Simulation summary

Task: estimate the rev-vdW-DF2 result for trigonal W2Mo2S7Se in P3m1 (at 2 GPa).
Answer: volume per atom 17.6 Å3/atom

Task: estimate the DFT (LDA) result for orthorhombic SbNbO4 in Cmmm (remark: without LO-TO splitting).
Answer: top zone-centre optical mode 678 cm⁻¹

Task: estimate the DFT-PBE result for cubic ZrSiO4 in F-43m (remark: doubtful).
Answer: mh* (harmonic average over directions) 2.118 m_e

Task: estimate the MACE-MPA-0 (machine-learned potential) result for an ultrathin sheet of Bi5SbTe9 (-1% biaxial strain in its plane).
Answer: E_strained − E_unstrained 1.434 meV atom⁻¹ and average in-plane stress σ2D (+ tensile, − compressive) -0.692 N/m

Q: What does DFT-PBEsol give for Li2TiWO6 in P4/m (remark: doubtful)?
A: The mh* (harmonic average over directions) is 1.838 m_e.

Task: estimate the PET-OMat-S (machine-learned potential) result for orthorhombic Cr3CN2 in Immm.
Answer: Voigt–Reuss–Hill shear modulus 102.7 GPa and VRH-averaged elastic modulus E 257.7 GPa

Q: What does DFT-PBE give for cubic Hf3MoC4 in Pm-3m?
A: The density of states within about 0.2 eV of the Fermi energy is 0.360 states/eV per atom.

Q: What does DFT-PBEsol give for monoclinic Si5GeSb8 in Pm (+3% uniaxial strain along [100])?
A: The volume per atom is 31.9 Å3/atom.

Q: What does DFT-PBE give for tetragonal TlGa2Sb3 in I-4m2?
A: The formation energy is -0.04 eV/atom.

Task: estimate the DFT-PBE result for rhombohedral V2CO in R-3m (+1% biaxial strain in the (0001) plane).
Answer: volume per atom 9.5 Å3/atom

Q: What does MACE-MPA-0 (machine-learned potential) give for MgZr2N3Cl in P4/mmm?
A: The Voigt–Reuss–Hill shear modulus is 70.34 GPa, the VRH-averaged elastic modulus E is 182.6 GPa, the C11 is 317.1 GPa, the C12 is 73.16 GPa, the C13 is 45.12 GPa and the C33 is 398.9 GPa.

Measurements on unstrained Sb2S3 (Pnma) find a volume of 24.37 Å³/atom (diffraction).
Task: estimate the PBE+D3(BJ) result for Sb2S3 in R-3m (-0.75% biaxial strain in the (0001) plane).
Answer: volume per atom 23.4 Å3/atom

In experiments on unstrained WSnO4 (α, orthorhombic, Pnna), the band gap is 1.7 eV.
Task: estimate the HSE06@PBE result for orthorhombic WSnO4 (-2.4% biaxial strain in the (010) plane).
Answer: calculated E_gap 1.52 eV

Task: estimate the DFT-PBE result for trigonal Si2GeSn in P3m1 (-0.75% uniaxial strain along [1-100]).
Answer: density of states within about 0.2 eV of the Fermi energy 0.112 states/eV per atom

Task: estimate the DFT-PBEsol result for ilmenite-type MnGeO3 in R-3.
Answer: me* 0.31 m_e

Q: What does DFT-PBEsol give for Be12Mn in I4/mmm?
A: The volume per atom is 8.1 Å3/atom.